DFT results

Q: What does DFT-PBE give for the (010) surface plane of Rh2Cu3Al5 (Cm) (4.1 Å slab)?
A: The E_vac − E_F is 4.44 eV.

Task: estimate the optB88-vdW result for a sheet of TaMoSe4 (Cm) (2 layers).
Answer: E_vac − E_F 5.62 eV

Q: What does DFT-PBE give for the (001) surface plane of C54 TiSi2 (10.6 Å slab)?
A: The E_vac − E_F is 3.74 eV.
As measured, TiSi2 (Fddd) has a work function of 3.95 eV.

Q: What does DFT (LDA) give for the (100) surface plane of NiAgCu2 (I-4m2) (5.5 Å slab) (remark: doubtful)?
A: The E_vac − E_F is 5.02 eV.

Task: estimate the DFT-PBE result for the (001) surface of Ti4VCN4 (Immm) (14.9 Å film).
Answer: E_vac − E_F 3.30 eV

Task: estimate the AM05 result for a (0001) thin film of LiHg3 (roughly 7 Å in thickness, outermost Hg sites occupied by Cu).
Answer: E_vac − E_F 3.42 eV

Q: What does DFT-PBEsol give for the (001) surface plane of ZrGeSi (C2/c) (4.5 Å slab)?
A: The E_vac − E_F is 3.68 eV.

Q: What does DFT-PBEsol give for the (10-10) surface plane of AuCuSn2 (P-3m1) (14.7 Å slab)?
A: The E_vac − E_F is 4.32 eV.

Q: What does DFT-PBEsol give for the (001) surface of Ru2GeSi (P21) (4.8 Å film)?
A: The E_vac − E_F is 4.81 eV.

Task: estimate the DFT-PBEsol result for the (11-20) surface plane of NiFe (P-6m2) (3.7 Å slab).
Answer: E_vac − E_F 4.40 eV

Task: estimate the DFT-PBEsol result for the (100) surface plane of Fe5Ni2 (C2/m) (8.2 Å slab).
Answer: E_vac − E_F 4.73 eV

Q: What does rVV10 give for the (101) surface plane of C16 Zr2Ni (10.0 Å slab)?
A: The E_vac − E_F is 3.80 eV.

Task: estimate the DFT-PBE result for the (001) surface plane of RuRh (C2/m) (18.5 Å slab).
Answer: E_vac − E_F 4.59 eV

Q: What does DFT-PBE give for the (100) surface of BaSrCuO3 (Pmmn) (3.7 Å film)?
A: The E_vac − E_F is 1.32 eV.

Task: estimate the DFT (r2SCAN) result for a freestanding sheet of HfTe2 (P-3m1) (layer count 5).
Answer: E_vac − E_F 4.85 eV

Q: What does DFT (r2SCAN) give for the (110) surface plane of W6Mo (C2/m) (13.0 Å slab)?
A: The E_vac − E_F is 4.57 eV.

Q: What does DFT-PBE give for the (010) surface plane of ordered PtGe0.5Si0.5 (P21/m) (5.5 Å slab)?
A: The E_vac − E_F is 4.73 eV.

Q: What does DFT (r2SCAN) give for a freestanding sheet of 2H-TaS2 (layer count 2)?
A: The E_vac − E_F is 6.09 eV.
As measured, TaS2 (P63/mmc) has a work function of 5.6 eV.

Task: estimate the r2SCAN+rVV10 result for the (100) surface plane of VTaO4 (I-4m2) (5.8 Å slab).
Answer: E_vac − E_F 3.96 eV

Q: What does r2SCAN+rVV10 give for the (001) surface plane of MoPt2 (Immm) (12.4 Å slab)?
A: The E_vac − E_F is 5.63 eV.

Q: What does PBE+D3(BJ) give for a freestanding sheet of 1T'-MoTe2 (layer count 2)?
A: The E_vac − E_F is 4.43 eV.
Measurements on MoTe2 (1T' (monoclinic), P21/m) find a work function of 4.5 eV (film, UPS).

Task: estimate the DFT (r2SCAN) result for the (0001) surface plane of Au2Cu (P-3m1) (13.4 Å slab).
Answer: E_vac − E_F 4.80 eV

Task: estimate the DFT-PBEsol result for the (110) surface plane of B2 NiAl (8.1 Å slab).
Answer: E_vac − E_F 4.84 eV
In the lab, the (110) surface of NiAl (Pm-3m) shows a work function of 4.8 eV (single crystal, (110) face).

Task: estimate the DFT-PBEsol result for the (11-20) surface plane of NbMoN2 (P-6m2) (7.3 Å slab).
Answer: E_vac − E_F 4.13 eV

Task: estimate the DFT-PBEsol result for the (001) surface of AgFeAs (P4/nmm) (12.2 Å film) (remark: doubtful).
Answer: E_vac − E_F 3.64 eV

Task: estimate the DFT-PBE result for the (110) surface plane of TiSiGe (F222) (8.4 Å slab).
Answer: E_vac − E_F 3.79 eV

Task: estimate the DFT-PBEsol result for the neutral point defect V_Hf in a sheet of ordered Hf0.5Zr0.5Se2 (supercell size: 36 atoms).
Answer: E_vac − E_F 6.00 eV

Task: estimate the optB86b-vdW result for the (10-10) surface of hcp Sr (P63/mmc) (3.6 Å film).
Answer: E_vac − E_F 2.63 eV
Experiment gives Sr (phase not stated) a work function of 2.59 eV (polycrystal, less well substantiated, thermionic).

Task: estimate the DFT-PBE result for the (110) surface plane of MgCuSn (F-43m) (4.4 Å slab).
Answer: E_vac − E_F 4.14 eV

Task: estimate the PBEsol+SOC result for a freestanding sheet of TaMoTe3Se (remark: doubtful).
Answer: E_vac − E_F 5.06 eV

Q: What does DFT-PBE give for the (10-10) surface plane of Ti2NCl (P-3m1) (5.3 Å slab)?
A: The E_vac − E_F is 3.36 eV.

Q: What does AM05 give for the (110) surface plane of CoGe (Pm-3m) (10.2 Å slab)?
A: The E_vac − E_F is 4.48 eV.